Sn in Pm-3m
functional: PET-OMAD-S (machine-learned potential)
cell volume per atom: 27.8 Å³/atom
measured: Sn (I41/amd): volume = 27.06 Å³/atom (298 K, diffraction)

MgZnO2 in P4/mmm, +2% biaxial strain in the (001) plane
functional: rigid-ion Morse (force field)
cell volume per atom: 9.5 Å³/atom

hexagonal RuNb in P6₃/mmc
functional: MACE-MPA-0 (machine-learned potential)
cell volume per atom: 18.1 Å³/atom
measured: RuNb (P4/mmm): volume = 15.88 Å³/atom (diffraction)

rhombohedral InAl in R-3m
functional: DFT-PBEsol
cell volume per atom: 21.2 Å³/atom

hexagonal PtPdRu₂Si₂ in P-6m2
functional: MACE-MPA-0 (machine-learned potential)
cell volume per atom: 13.7 Å³/atom

hexagonal Co₉Rh₂Ir in P-62m, (0001) in-plane biaxial strain of +2.25%
functional: DFT-PBE
cell volume per atom: 12.4 Å³/atom

cubic NbHfSrPbO₆ in F-43m, (001) in-plane biaxial strain of -1.5%
functional: DFT-PBEsol
cell volume per atom: 13.1 Å³/atom

tetragonal MgGeSi₂N₄ in I-4
functional: DFT-PBEsol
cell volume per atom: 11.4 Å³/atom

rhombohedral Ta₂VTi₂C₅ in R-3m, (0001) in-plane biaxial strain of +1.5%
functional: DFT (r2SCAN)
cell volume per atom: 10.5 Å³/atom

monoclinic Zn₃SSeTe in Cm, -2.4% [010] uniaxial strain
functional: DFT-PBE
cell volume per atom: 23.8 Å³/atom

trigonal MgCd₃Se₃Te in P3m1, +0.5% [11-20] uniaxial strain
functional: DFT-PBEsol
cell volume per atom: 29.4 Å³/atom

monoclinic Al₂ZnP₂I₂ in C2, (001) in-plane biaxial strain of +2%
functional: DFT-PBE
cell volume per atom: 29.2 Å³/atom